DFT results

At the r2SCAN level, the (11-20) face of trigonal AlAs3Ga2 (No. 156) (4.0 Å film) shows an E_surf of 0.61 J/m^2.

At the PBE+D4+U level, the neutral N vacancy (V_N) (next to 1 Si) in rhombohedral N2SiZn (No. 160) (28-atom cell) (remark: doubtful) shows a net magnetic moment of the simulation cell (spin only) of 1 Bohr magnetons.

According to LDA, the (1 1 0) face of B2 AlCo (No. 221) (8.0 Å film) has a mean density of states in a window of roughly ±0.2 eV centred on EF of 0.715 states/eV per atom.

At the HSE06@PBE level, the (100) surface of HfSnO4 (Cmmm) (13.7 Å film) shows a conduction band minimum below the vacuum level of 5.71 eV.

According to PBE+D3(BJ), neutral interstitial Cd (Cd_i) in monoclinic Cd2MgO6Zn3 (No. 5) (36-atom cell, from the pure elements) (remark: doubtful: it includes the strain energy of another functional's geometry) has an E_form of 2.29 eV.

According to HSE06@PBE, a thin film exposing the (110) face of InP (about 10 Å thick, with N for the outermost P) has an ionization energy of 5.23 eV.

According to LDA, the (1 0 0) face of tetragonal HfO2 (7.2 Å film) has an ionization energy of 6.40 eV.

At the MACE-MPA-0 (machine-learned potential) level, the (10-10) face of wurtzite AlN (No. 186) (5.4 Å film) shows an E_surf of 1.91 J/m^2.

At the PBE+D3(BJ) level, a two-dimensional (2D) nanosheet of monoclinic AlTaTe4 (No. 10) (2 layers) shows a vacuum work function of 4.96 eV.

At the MACE-MPA-0 (machine-learned potential) level, the neutral O vacancy (V_O) (site 1 of 5) in monoclinic HfO7SiY2 (No. 8) (33-atom cell, from the pure elements) shows an E_form of 6.54 eV.

At the r2SCAN level, W on the Ti site (W_Ti) in cubic BeCo2Ti (No. 225) (25% W) (remark: doubtful) shows a mean density of states in a window of roughly ±0.4 eV centred on EF of 0.492 states/eV per atom.

At the r2SCAN level, the (11-20) face of hexagonal AsBiNi2 (No. 187) (7.6 Å film) shows an E_surf of 0.81 J/m^2.

According to r2SCAN, the neutral Zr vacancy (V_Zr) in ferroelectric orthorhombic O2Zr (24-atom cell) has a net magnetic moment of the simulation cell (spin only) of 4 Bohr magnetons and a maximum local spin moment of 0.852 Bohr magnetons.

According to MS2, the (11-20) surface of Al2PAs (R3m) (17.9 Å film) has an ionization energy of 5.74 eV.

At the PBE level, the (0001) face of rhombohedral Ta3Zr2 (No. 166) (4.9 Å film) shows a mean density of states in a window of roughly ±0.2 eV centred on EF of 1.905 states/eV per atom.

According to PBE, monoclinic NiZn (No. 12) has an a of 3.839 angstrom, a unit-cell parameter b of 3.834 angstrom, a cell parameter along the c axis of 3.288 angstrom, a density of 8.514 g/cm³, an avg. NN distance rNN of 2.525 angstrom and an average distance d_avg from Zn to the 12 nearest atoms of 2.589 angstrom.

According to r2SCAN, the (10-10) surface of wurtzite AlP (P63mc) (6.7 Å film) has an ionization energy of 5.99 eV.

At the PBEsol level, orthorhombic Ge2NiPt (No. 26) (remark: doubtful: it includes the strain energy of another functional's geometry) shows a ΔEf of -0.43 eV atom⁻¹.

According to EAM (force field), the (110) surface of B2 AlNi (Pm-3m) (4.1 Å film) has an E_surf of 1.88 J/m^2.

At the PBE level, In on the Cd site (In_Cd) (next to 2 S and 2 Te) in monoclinic Cd2S3Te3Zn4 (No. 8) (1 in 6) shows a computed max. energy gap near EF of 0.444 eV and a computed HOMO-LUMO gap of 0.000 eV.

At the PBEsol level, L1₁-ordered CuPt shows a mean density of states in a window of roughly ±0.4 eV centred on EF of 0.504 states/eV per atom.

At the PBE level, a thin film exposing the (11-20) face of CSeY2 (about 7 Å thick (on the ordered crystal's own axes), with Te for the outermost Se) shows a conduction band minimum below the vacuum level of 2.94 eV.

At the PBEsol+D3 level, a sheet of BiSbSe2Te (R3m) (1 layer) shows an ionization energy of 5.42 eV.

At the r2SCAN level, the (0 0 1) face of C54-Si2Ti (12.8 Å film) shows a computed Eg of 0.00 eV. Measurements on bulk Si2Ti (Fddd) find a band gap of 0 eV (a metal, no gap).

At the BLYP level, the (1 1 0) face of face-centered cubic Sn (8.5 Å film) shows a vacuum work function of 3.72 eV. Measurements on Sn (I41/amd) find a work function of 4.4 eV (clean surface in vacuum).

At the PBE level, the (0 1 0) face of monoclinic BiSb3SeTe5 (No. 8) (8.5 Å film) shows a computed Eg of 0.86 eV.

At the HSE06 level, hexagonal SiSn (No. 187) (remark: doubtful: differences from other cells or methods may come from unequal k-meshes, smearings or other settings) shows a computed Eg of 0.54 eV.

According to PBEsol, the (0 1 0) face of monoclinic Ge2HfTi (No. 11) (11.4 Å film) has an E_surf of 1.74 J/m^2.

According to PBE, a neutral Pd antisite on the Si site (Pd_Si) (next to 4 Pd, 2 Pt and 2 Si) in orthorhombic PdPtSi2 (No. 26) (32-atom cell) has a mean density of states in a window of roughly ±0.4 eV centred on EF of 0.244 states/eV per atom.

At the PET-OMAD-S+D3(BJ) (machine-learned potential) level, monoclinic BiS6Sb3 (No. 8) (remark: doubtful: it relaxed to a cell whose proportions differ from the given one's by over 8%) shows a volume per atom of 22.0 Å3/atom.

According to PBEsol, a sheet of Sn3H has a vacuum work function of 4.49 eV.

At the PBE level, orthorhombic AsNb4P3 (No. 25) shows an a of 3.364 angstrom, a unit-cell parameter b of 3.383 angstrom and a cell parameter along the c axis of 11.52 angstrom.